Computed values

Compound & Space group & Case & Functional & Remark & Result & experimental value \\
\hline
SrPtAu4 & P-6m2 & - & SevenNet-l3i5 (machine-learned potential) & - & elastic stiffness constant C44 31.93 GPa; Poisson's ratio (Voigt–Reuss–Hill average) 0.368; polycrystalline longitudinal elastic wave velocity vl 3.243 km s⁻¹; transverse elastic wave velocity in the polycrystal 1.481 km s⁻¹; elastic Debye temperature θD 178.9 K & - \\
Y5S6 & C2/m & - & PET-OMat-S (machine-learned potential) & - & volume per atom 22.9 A^3/atom & - \\
A-type Y₂O₃ & - & - & GW (G0W0 from HSE06) & - & calculated Eg^dir 6.741 eV & Y2O3 (Ia-3): band gap = 5.6 eV (approximate) \\
C6H7NO3 & P21/m & at 1.5 GPa & HSE03 & - & calculated Eg^dir 4.069 eV & - \\
WSnSeS3 & - & sheet, on the lattice of WReSeS3 & DFT-PBEsol & - & calculated energy band gap 0.00 eV & - \\
Ti₃Pd₄Si₄ & Immm, no. 71 & - & DFT-PBEsol & - & K0 179 GPa & - \\
Ta₃N₅ & Cmcm, no. 63 & strained +6.75% in shear between [001] and [010] & DFT-r2SCAN & - & energy difference ΔE with respect to the unstrained lattice 22.67 meV per atom; shearing stress 8.300 GPa & - \\
ordered In₀.₅Al₀.₂₅Ga₀.₂₅S & P1, no. 1 & lattice fixed to that of In₂AlGaSe₄ & DFT-PBEsol & - & 50th-percentile optical transition energy 3.934 eV & - \\
SnSi₂ & P6/mmm, no. 191 & - & GFN1-xTB (tight binding) & - & volume per atom 17.1 A^3/atom & - \\
NbSe₂ & C2/m, no. 12 & - & optB88-vdW & doubtful: it includes the strain energy of another functional's geometry & enthalpy of formation -0.85 eV per atom & - \\
ordered PtSSe₀.₅Te₀.₅ & P2₁/m, no. 11 & pressure: 0.5 GPa & rSCAN & - & electronic density of states near the Fermi level (within about 0.4 eV) 0.203 states/eV per atom & - \\
Pd₈Sn₃ & C2/m, no. 12 & under uniaxial strain of +4.5% in the [100] direction & DFT-PBEsol & - & energy difference ΔE with respect to the unstrained lattice 7.313 meV per atom; uniaxial normal stress (compression negative) 3.239 GPa & - \\
Ta₃MoN₂ & P3m1, no. 156 & - & optB88-vdW & doubtful: it includes the strain energy of another functional's geometry & enthalpy of formation -0.73 eV per atom & - \\
CdGa₄O₇ & C2/c, no. 15 & - & MACE-MPA-0 (machine-learned potential) & - & volume per atom 13.8 A^3/atom & - \\
Al4CO4 & Cmc21 & +2% biaxial strain in the (001) plane & DFT-HSE06 & - & calculated Eg^dir 5.112 eV; average in-plane stress (tensile positive) 5.047 GPa & - \\
CrV₂WN₄ & P-6m2, no. 187 & P-6m2 atomic arrangement with 9% mixed pairs & MS0 & - & electronic density of states near the Fermi level (within about 0.4 eV) 0.523 states/eV per atom & - \\
ReO3-type ScF₃ & - & under uniaxial strain of -3% in the [110] direction & DFT-PBEsol & without LO-TO splitting & highest Γ-point phonon frequency 478 cm^-1 & unstrained ScF3 (Pm-3m): highest zone-centre phonon = 520 cm⁻¹ (powder, infrared absorption band) \\
AuCl₃ & P2₁/c, no. 14 & (001)-plane biaxial strain: -0.5% & GLLB-SC & - & calculated energy band gap 2.54 eV & - \\
C₃₀H₁₈ & P2₁/c, no. 14 & pressure: 6 GPa & DFT (LDA) & doubtful & hole effective mass mh* harmonically averaged over directions 0.758 m_0 & - \\
pyrochlore-type La₂Zr₂O₇ & - & (111)-plane biaxial strain: +2.4% & r2SCAN+SOC & - & CBM effective mass 1.07 m_0 & - \\
CsCl-type PuTe & - & - & HSEsol & - & net magnetic moment μ 3.00 μ_B/atom & - \\
Mn2Fe2Ni3 & Imm2 & - & DFT-PBEsol & doubtful & net magnetic moment μ 0.22 μ_B/atom & - \\
Zr₂PdAuGa₂ & P3m1, no. 156 & P3m1 atomic arrangement with 50% mixed pairs & PET-OMAD-S (machine-learned potential) & doubtful: the cell's symmetry or starting geometry may have kept it from a lower structure & total energy with respect to the P-3m1 configuration with 25% unlike-atom pairs 8.874 meV per atom & - \\
HfFe₂ & Fd-3m, no. 227 & parallel spins & DFT (LDA) & - & net magnetic moment μ 0.87 μ_B/atom & HfFe2 (MgCu2 type, Fd-3m): saturation moment per atom = 0.973 μB \\
YLuFe₂CGe₂ & Cm, no. 8 & - & PET-OMat-S (machine-learned potential) & - & volume per atom 15.8 A^3/atom & - \\
Pu & I4/mmm, no. 139 & - & PBEsol+SOC & - & electronic density of states near the Fermi level (within about 0.4 eV) 3.141 states/eV per atom; largest local spin magnetic moment μ_spin 3.646 μB; largest orbital moment magnitude on any atom 1.250 μB & - \\
ordered ZnS₀.₅Te₀.₅ & I-42d, no. 122 & - & MACE-MPA-0 (machine-learned potential) & - & K0 53 GPa & - \\
BaMg₂LaFe & P4/mmm, no. 123 & (001)-plane biaxial strain: +1% & AM05 & - & electronic density of states near the Fermi level (within about 0.2 eV) 0.897 states/eV per atom & - \\
MgGaB₄ & P6/mmm, no. 191 & - & mBEEF & - & volume per atom 9.3 A^3/atom & - \\
YReNi₄ & F-43m, no. 216 & - & PBEsol+DMFT & - & maximum PM-phase persistent d-shell moment 0.174 μB; largest instantaneous d-shell magnetic moment 1.056 μB; ratio of the quasiparticle effective mass to the band mass 1.399 & - \\
Ni3In2 & Fddd & - & DFT-PBEsol & - & calculated energy band gap 0.00 eV & - \\
WIr₅ & Amm2, no. 38 & +2.4% equibiaxial strain in (100), other strain components zero & DFT-PBEsol & - & calculated energy band gap 0.00 eV & - \\